First-principles data

Ti3NbRu [No. 160] by HSE06 hybrid DFT → theoretical energy gap 0.0 eV
ordered AuTe0.5Se0.25S0.25 [No. 8] by HSE06 hybrid DFT (remark: doubtful: it relaxed to a cell whose proportions differ from the given one's by over 8%) → DOS near EF (about ±0.4 eV) 0.206 states/eV per atom, maximum phonon frequency at Γ (simulation cell) 278.4 cm-1, E_mix (ref. Au2TeS and Au2TeSe, both Cmc21) 7.101 meV per atom
Hg3MoN4 [Pmn21] by HSE06 hybrid DFT → theoretical energy gap 1.2 eV
HfTiMnNi [No. 99], in the HfTiMnRh lattice by r2SCAN+rVV10 → theoretical energy gap 0.0 eV
ZrIn2Ga [No. 139] by HSE06 hybrid DFT → DOS near EF (about ±0.2 eV) 0.246 states/eV per atom, avg. Fermi velocity vF 8.618 10⁵ m/s, Hill shear modulus 65.36 GPa, Young's modulus (Voigt–Reuss–Hill average) 158.9 GPa, c11 162.8 GPa, c12 86.30 GPa
Y6Ge3Se2S [C2/m], +0.75% biaxial strain in the (001) plane by r2SCAN meta-GGA → unit-cell parameter a 7.169 Å, b-axis lattice constant 12.42 Å, unit cell dimension c 7.118 Å, crystallographic density Dx 5.238 g/cm3, mean distance to the closest neighbouring atom 2.888 Å, minimum first-shell distance around S 2.935 Å
ordered Al0.25In0.75Se [No. 221] by MVS → DOS near EF (about ±0.2 eV) 0.409 states/eV per atom
InAl4NAs4 [R3m] by vdW-DF3-opt1 → enthalpy of formation -0.4 eV atom⁻¹
ZnPtSn [No. 216] by r2SCAN meta-GGA → volume 20 Å³/atom
BaCa2Br6 [No. 162], uniaxial strain ε = -1.2% along [0001] by PET-OMat-S (machine-learned potential) → volume 38 Å³/atom
MoCrN [No. 129] by HSE06 hybrid DFT → bulk modulus B0 342 GPa
NiIr7 [No. 225] by DFT (PBEsol) (remark: without LO-TO splitting) → maximum zone-center phonon frequency (no LO-TO splitting) 217 cm-1
TaWRu [No. 38] by WC (remark: doubtful: it includes the strain energy of another functional's geometry) → enthalpy of formation 0.0 eV atom⁻¹
Zr4SeS [P-6m2] by PET-MAD-S 1.6 (machine-learned potential) → enthalpy of formation -1.1 eV atom⁻¹
TeO3 [No. 52] by r2SCAN+D4 → theoretical energy gap 2.1 eV; vs lab value: TeO3 (VF3-type rhombohedral (phase I, beta-TeO3), R-3c): band gap 3.25 eV (powder)
ScSeCl [F-43m] by r2SCAN meta-GGA (remark: doubtful) → electron band mass 1.36 m_0
AgCu7 [Fm-3m] by r2SCAN meta-GGA → enthalpy of formation 0.1 eV atom⁻¹
Zn3InGaSe6 [No. 160] by DFT (PBEsol) (remark: doubtful: the cells may differ in a second way, such as a distortion that only some of them made, so their differences needn't come from the stated change) → enthalpy of formation -0.5 eV atom⁻¹
Y2O2Te [No. 139], uniaxial strain ε = +0.8% along [100] by SevenNet-l3i5 (machine-learned potential) → E_strain 0.506 meV per atom, uniaxial normal stress (compression negative) 1.037 GPa
TiVMoIr [No. 216] by PET-OMat-S (machine-learned potential) → volume 15 Å³/atom
NaLiTe [No. 129] by rSCAN → theoretical Eg (direct) 2.916 eV
ScCd2BiO6 [R3] by r2SCAN meta-GGA → volume 13 Å³/atom
TaTi3Mo4 [No. 47] by HSE06 hybrid DFT (remark: without LO-TO splitting) → maximum zone-center phonon frequency (no LO-TO splitting) 257 cm-1
In2GeI4 [C2/m] by DFT (PBEsol) (remark: doubtful) → ε(0) 41
NiIn2 [No. 225] by HSE06 hybrid DFT (remark: without LO-TO splitting) → maximum zone-center phonon frequency (no LO-TO splitting) 178 cm-1
Ti4PdPt3Ge4 [No. 215] by HSE06 hybrid DFT → enthalpy of formation -1.0 eV atom⁻¹
YScCS [No. 186] by PET-MAD-S 1.6 (machine-learned potential) → bulk modulus B0 106 GPa
orthorhombic LaTaO4 by DFT (PBEsol) → ε(0) 46; vs lab value: LaTaO4 (monoclinic P21/c): static permittivity 21.2 (ceramic, 300 K, infrared reflectivity fit)
VZrCrRu [No. 99] by DFT (PBEsol) → theoretical energy gap 0.0 eV
AgBaF3 [No. 221] by r2SCAN meta-GGA → theoretical Eg (direct) 2.403 eV
1T-VS2 [P-3m1], -1.2% uniaxial strain along [11-20] by HSE06+D3(BJ) → highest spin magnetic moment among all atomic sites 1.133 μB, E_strain 1.228 meV per atom, uniaxial normal stress (compression negative) -2.040 GPa
SrCuO2 [No. 65] by PBEsol+DMFT → max. long-lived d moment (PM state) 0.166 μB, max. instantaneous d moment 0.750 μB, mass enhancement m*/m 1.601